DFT results

Formula, Space group, System, Theory, Remark, Result, measured
Al5PSb4, Imm2, -, GGA-PBEsol, -, longitudinal wave velocity of the polycrystalline aggregate 5.016 km s⁻¹; transverse sound velocity vt of the polycrystalline aggregate 2.802 km s⁻¹; θD from elastic constants 308.5 K, -
Hf3Te2, I4/mmm, "Fe at the Hf position (13-fold site), substitution level 1/15", rVV10, -, energy of substitution 1.53 eV, -
AuIn2Sn2Sb, R-3m, -, MS-B86bl, doubtful, mean density of states in a window of roughly ±0.4 eV centred on EF 0.492 states/eV per atom, -
Ti12AlCd3P2, P-6, -, PET-OMat-S (machine-learned potential), -, enthalpy of formation -0.36 eV per atom, -
Sc4Pt3Ag, R-3m, -, r²SCAN, -, mean density of states in a window of roughly ±0.4 eV centred on EF 0.630 states/eV per atom, -
MgSc2Fe, P4/mmm, "(110) slab, film thickness 11.0 Å", GGA-PBEsol, -, computed VBM–CBM gap 0.00 eV, -
ScAgGe, P-62m, "(10-10) slab, film thickness 13.8 Å", r²SCAN, -, mean density of states in a window of roughly ±0.2 eV centred on EF 0.380 states/eV per atom, -
Ru3ZnSi2, P4/mmm, -, r²SCAN, -, computed VBM–CBM gap 0.00 eV, -
PdTl2Cl6, Fm-3m, -, GGA-PBEsol, -, B0 21 GPa, -
Mg5ZnO6, R3, -, r²SCAN, -, a-axis lattice constant 5.670 Å; c lattice constant 15.25 Å, -
Pt3TaTeSe7, Pm, "sheet, 2 layers", rVV10, -, mean density of states in a window of roughly ±0.2 eV centred on EF 0.415 states/eV per atom, -
VPt3, Pm-3m, -, mBEEF, -, mean density of states in a window of roughly ±0.4 eV centred on EF 0.837 states/eV per atom; degree of spin polarisation around EF 55.69 %; largest local magnetic moment (spin contribution) 1.816 μ_B, "VPt3 (phase not stated): ordered moment 1 μB (for V, 1.7 K, atomically ordered)"
GdCoPb2Si, Fmm2, -, PBEsol+U, -, mean density of states in a window of roughly ±0.4 eV centred on EF 0.403 states/eV per atom; degree of spin polarisation around EF 6.96 %; largest local magnetic moment (spin contribution) 6.925 μ_B, -
Hf6FeGe2, P31m, -, HSE, -, mean density of states in a window of roughly ±0.4 eV centred on EF 0.750 states/eV per atom, -
YSeO3F, P21/m, -, HISS, -, computed lowest direct bandgap 6.374 eV, -
Cu3Si, Pm-3m, "(311) slab, film thickness 9.7 Å", r²SCAN, -, work function Φ 4.61 eV, -
stannite Cu2ZnGeSe4, I-42m, "Fe substituting for Zn, 1 in 4", vdW-DF2, "doubtful: the moment doesn't fit the electron count, so bands are partly filled on this k-mesh", computed energy separation between the highest filled and lowest empty states 0.000 eV, -
Zr2In, P63/mmc, "(11-20) surface, 10.0 Å film", optB88-vdW, -, mean density of states in a window of roughly ±0.2 eV centred on EF 1.253 states/eV per atom, -
CoNi2Zn, P4/mmm, -, optPBE-vdW, -, mean density of states in a window of roughly ±0.2 eV centred on EF 0.886 states/eV per atom; mean Fermi velocity ⟨vF⟩ 2.985 10⁵ m/s; degree of spin polarisation around EF -57.92 %; largest local magnetic moment (spin contribution) 1.675 μ_B, -
Zr3GeO8, I-42m, "neutral O interstitial, 24-atom cell, from the pure elements", HSE, doubtful: it includes the strain energy of another functional's geometry, ΔEf 2.35 eV, -
orthorhombic MgSiN2, -, "vanadium at the Si position, substitution level 1/8", TASK, -, total magnetic moment per cell 0.999 μ_B; largest local magnetic moment (spin contribution) 1.068 μ_B, -
LaZr15Si8, Imm2, -, mBEEF, -, mean density of states in a window of roughly ±0.4 eV centred on EF 0.636 states/eV per atom, -
MnFe2Ni2, P4/mmm, "(110) slab, film thickness 3.5 Å", GGA-PBEsol, -, work function Φ 4.61 eV, -
LaNiAl, P21/c, "Sn at the Al position, substitution level 1/8", LDA, doubtful: it includes the strain energy of another functional's geometry, energy of substitution -0.42 eV, -
NiCu, -, "(001) film, about 12 Å thick, with Ag for the outermost Cu", PBEsol+DMFT, -, maximum long-time d-shell magnetic moment in the paramagnetic phase 0.687 μ_B; largest instantaneous d-shell magnetic moment 1.013 μ_B; ratio of the quasiparticle effective mass to the band mass 3.609, -
Al4Si2SeS, I-4, -, HSE12, -, computed VBM–CBM gap 1.87 eV, -
Cd2ZnSe3, P31m, "(10-10) slab, film thickness 6.3 Å", HSE, -, computed VBM–CBM gap 2.88 eV, "bulk Cd2ZnSe3 (alloy, P63mc): band gap 1.99 eV (295 K, photoluminescence)"
Ti4Cu5Ag, Cmmm, -, PET-OMat-S (machine-learned potential), -, B0 123 GPa, -
LaZr4Se8, R-3m, -, GGA-PBEsol, -, mean density of states in a window of roughly ±0.4 eV centred on EF 0.401 states/eV per atom, -
Ca3Ga2Ge2, Immm, "(010) slab, film thickness 11.1 Å", GGA-PBEsol, -, work function Φ 3.58 eV, -
CaZn3Al, I4mm, "(100) slab, film thickness 4.2 Å", r²SCAN, -, work function Φ 3.50 eV, -
CaAg3Ga3, P21/m, "(001) surface, 8.9 Å film", HSE, doubtful: it includes the strain energy of another functional's geometry, surface energy σ 0.83 J/m², -